DFT results

Be1 Hg3 Se1 Te3 in Pmm2; HSE06; theoretical smallest direct gap 0.587 eV
Ba1 Ge1 Ir1 in P4/nmm, ε_biax = -1.5% in the (001) plane; HSE06; theoretical band gap 0.00 eV
Al1 B8 Ta3 in P6/mmm, at the lattice parameters of Mg3AlB8; r2SCAN; theoretical band gap 0.00 eV
Co1 Nb2 Ni3 in R-3m, at a pressure of 2.5 GPa; PBEsol; lattice constant a 4.696 Å; lattice constant c 11.62 Å; density 9.444 g/cm³; mean distance to the nearest neighbour 2.486 Å; shortest distance from Co to its first shell of neighbours 2.364 Å; longest distance from Co to its first shell of neighbours 2.364 Å
As4 Be1 Ge1 Si1 Zn1 in I-4; r2SCAN (remark: without LO-TO splitting); highest zone-center phonon 504 cm⁻¹
Bi1 Sb1 Sc3 Te1 in C2/c; r2SCAN; formation energy -1.13 eV per atom
Cu1 P1 S3 in P42/mnm; r²SCAN+D4; volume 20.4 Å³ per atom
Hg1 In2 Te4 in P-42m; HSE06; volume 36.2 Å³ per atom; vs experiment: Hg1 In2 Te4 (I-4): volume 33.81 Å³/atom (diffraction)
Ti3RhMnCo in I4/mmm; HSE06; theoretical band gap 0.00 eV
Co1 Sn4 in Ccce; HSE06; formation energy 0.10 eV per atom
chromium diselenide (CrSe2) in R-3m; rVV10; lowest optical phonon at the zone centre (negative if imaginary) 132.3 cm⁻¹
Cd1 Pb2 S4 Sn1 in Pmm2; HISS; theoretical smallest direct gap 0.287 eV